[DFT-PBEsol] SnTe, sheet (remark: doubtful): me* = 0.07 m₀
[DFT-PBEsol] C2SiTi [P-4m2]: calculated band gap = 0.4 eV
[DFT-PBEsol] Cd3Hg2S2Se3 [R3m]: average volume per atom = 27 Å3/atom
[rVV10] WMoO6, sheet, +1.5% biaxial strain in its plane (remark: doubtful): CBM depth below vacuum = 7.2 eV
[GW (G0W0@PBE)] cubic perovskite KO3Ta, ε_biax = -2% in the (001) plane: calculated direct gap Eg,dir = 3.932 eV; vs expt.: unstrained KO3Ta (Pm-3m): smallest direct gap 4.15 eV (295 K, spectroscopic ellipsometry)
[PET-MAD-S 1.6+D3(BJ) (machine-learned potential)] AsIn, +2% [111] uniaxial strain: average volume per atom = 28 Å3/atom; vs expt.: unstrained AsIn (F-43m): volume 27.79 Å³/atom (diffraction)
[DFT-PBEsol] BaBiNaO6Sn [F-43m] (remark: doubtful): electronic density of states near the Fermi level (within about 0.2 eV) = 0.167 states/eV per atom
[DFT (LDA)] Ge2Ga2Te5 [P-3m1], +1.2% biaxial strain in the (0001) plane: mean in-plane stress (negative in compression) = 0.982 GPa
[DFT-PBE] Fe5Co2MnNi2 [P4/mmm] (remark: doubtful: it includes the strain energy of another functional's geometry): enthalpy of formation = 0.1 eV/atom
[DFT (r2SCAN)] Ge5N8Sn [R-3m], ε_biax = -0.8% in the (11-20) plane: E_strained − E_unstrained = 2.684 meV per atom, mean in-plane stress (negative in compression) = -4.532 GPa
[DFT-PBE] AgB2NaTe4 [I422]: enthalpy of formation = 0.1 eV/atom
[rev-vdW-DF2] MoSe2, freestanding sheet, uniaxial Δa/a0 = +1%, with a the shortest lattice vector: frequency of the lowest Γ-point optical mode (negative values denote imaginary frequencies) = 161.2 cm-1
[DFT-PBEsol] NiAl2 [C2/m], -0.75% biaxial strain in the (001) plane: average volume per atom = 13 Å3/atom
[DFT-PBE] Cu5Y [P6/mmm], in the YZn5 lattice: electronic density of states near the Fermi level (within about 0.2 eV) = 0.583 states/eV per atom
[DFT (r2SCAN)] C2Zr3 [P63/mmc]: lattice parameter a = 3.325 Å, c-axis length = 16.59 Å, ρ_calc = 6.224 g/cm3, mean distance to the closest neighbouring atom = 2.275 Å
[PBE+D3(BJ)] Mo4S5SeTe2 [P3m1], at 3 GPa: average volume per atom = 18 Å3/atom
[PET-OMat-S (machine-learned potential)] B2La [I4/mmm], in the LaC2 lattice: frequency of the lowest Γ-point optical mode (negative values denote imaginary frequencies) = -78.45 cm-1
[DFT-PBEsol] double perovskite Ba2O6ScTa [Fm-3m]: average volume per atom = 14 Å3/atom
[DFT-PBE] S3W [P-421m]: structural energy difference relative to the P6/mmm form = -179.8 meV per atom
[DFT (LDA)] O6Pb2SnTi [P4mm], space group Cm before optimization: calculated band gap = 2.4 eV
[TPSS] GeSi11C2 [R3m], +2.4% biaxial strain in the (0001) plane: electronic density of states near the Fermi level (within about 0.4 eV) = 0.086 states/eV per atom
[GFN1-xTB (tight binding)] AlGa2P3 [Cmc21], ε_biax = +1.6% in the (100) plane: E_strained − E_unstrained = 4.925 meV per atom, mean in-plane stress (negative in compression) = 2.206 GPa
[DFT-PBEsol] antiperovskite AlNTi3, uniaxially strained by +3% along [110], zero transverse strain: frequency of the lowest Γ-point optical mode (negative values denote imaginary frequencies) = 171.8 cm-1
[DFT-PBEsol] AlIn2O6Y [R3]: me* = 0.30 m₀